First-principles data

crystal & space group & case & theory & remark & result & observed \\
\hline
CW & P6$_{3}$mc & keeping the WN lattice & PBEsol & - & calculated band-gap energy 0.00 eV & unstrained CW (P-6m2): band gap 0 eV (a metal, no gap) \\
Ge$_{2}$SiSn & I-42d & ε$_{biax}$ = -3% in the (001) plane, all other strains zero & GFN1-xTB (tight binding) & without LO-TO splitting & highest Γ-point phonon frequency 409 1/cm & - \\
Co$_{11}$Rh & Pmm2 & - & PBEsol & - & spin polarisation near the Fermi level -35.99 %; largest atomic spin magnetic moment 1.666 μ_B & - \\
Hf3Zr4N7 & Immm & - & PET-MAD-S 1.6 (machine-learned potential) & - & V/N 11.9 Å³ per atom & - \\
Mg2Hg6SeSTe6 & R3m, rhombohedral & - & LDA & - & calculated band-gap energy 0.00 eV & - \\
Al2PAs & P-4m2 & +1.2% biaxial strain in the (001) plane & PBE & - & V/N 22.4 Å³ per atom & - \\
AlO$_{3}$V & Pnma & - & PBEsol & - & magnetization M 0.40 μB/atom & - \\
Au$_{3}$Pd & Pm-3m & keeping the NiAu$_{3}$ lattice & PBEsol & - & average nearest-neighbor distance 2.807 Å; mean bond length between the Pd site and its 12 nearest neighbours 2.807 Å & - \\
antifluorite Cl$_{6}$K$_{2}$Pt & - & - & PET-OMat-S (machine-learned potential) & - & V/N 27.9 Å³ per atom & volume 25.18 Å³/atom (98 K, diffraction) \\
Fe$_{2}$Ni$_{3}$ & I4/mmm & - & PET-OMat-S (machine-learned potential) & - & second-order elastic constant C$_{11}$ 168.1 GPa; second-order elastic constant C$_{12}$ 233.9 GPa; second-order elastic constant C$_{13}$ 138.8 GPa; second-order elastic constant C$_{33}$ 286.1 GPa; second-order elastic constant C$_{44}$ 95.61 GPa & - \\
AlO$_{3}$Y & R-3c & - & r2SCAN+rVV10 & - & calculated band-gap energy 5.65 eV & - \\
O$_{2}$SrZn & Pnma & - & PBEsol & - & calculated band-gap energy 2.17 eV & O2SrZn (Pnma): band gap 3.95 eV (nanostructure, optical absorption edge) \\
YOs3AlSi & P63/mmc & - & MACE-MPA-0 (machine-learned potential) & - & lowest zone-centre optic mode frequency (negative when imaginary) -53.80 1/cm & - \\
Co$_{4}$Fe$_{3}$Pt$_{5}$ & Pmmm & - & r2SCAN & doubtful: it includes the strain energy of another functional's geometry & formation enthalpy -0.25 eV/atom & - \\
S$_{3}$Se$_{2}$Zn$_{5}$ & R3m & +2.4% axial strain along [1-100] at fixed cross-section & PET-OMat-S (machine-learned potential) & - & elastic strain energy 4.022 meV atom⁻¹; stress along the uniaxial loading direction (positive for tension) 2.447 GPa & - \\
Sr2CuO2Br2 & I4/mmm & - & LAK & - & electronic DOS in a window of about ±0.2 eV centered on the Fermi energy 0.121 states/eV per atom & - \\
NbO$_{4}$Ti & Cmmm & - & PW91 & - & lowest zone-centre optic mode frequency (negative when imaginary) 116.0 1/cm & - \\
O$_{6}$Si$_{2}$Ti & C222 & P2-ordered, unlike-pair fraction 33% & MACE-MPA-0 (machine-learned potential) & - & formation enthalpy -3.01 eV/atom & - \\
SrCaO2 & P-6m2 & - & PBEsol & - & lowest zone-centre optic mode frequency (negative when imaginary) 147.7 1/cm; mean high-frequency relative permittivity 4.000 & - \\
Li$_{2}$NbSe$_{2}$ & P-4m2 & - & PBEsol & - & lowest zone-centre optic mode frequency (negative when imaginary) 37.80 1/cm & - \\
CoNiV$_{6}$ & Pm-3 & +3% axial strain along [001] at fixed cross-section & PBEsol & - & electronic DOS in a window of about ±0.2 eV centered on the Fermi energy 1.082 states/eV per atom; elastic strain energy 12.97 meV atom⁻¹; stress along the uniaxial loading direction (positive for tension) 11.31 GPa & - \\
YNbPtZn & Pm & +0.5% biaxial strain in the (001) plane & PBE & - & lattice parameter a 3.430 Å; lattice parameter b 4.479 Å; c-axis length 5.211 Å; theoretical density 9.354 g cm⁻³; average nearest-neighbor distance 2.699 Å; shortest Nb–neighbor distance in the first coordination shell 2.638 Å & - \\
HfSnP2I2 & Pm & - & PBE+D3(BJ) & - & electronic DOS in a window of about ±0.2 eV centered on the Fermi energy 0.324 states/eV per atom & - \\
GeO$_{6}$Si$_{2}$ & C2 & -0.8% (010) biaxial strain & r2SCAN & - & calculated minimum direct energy gap 5.420 eV & - \\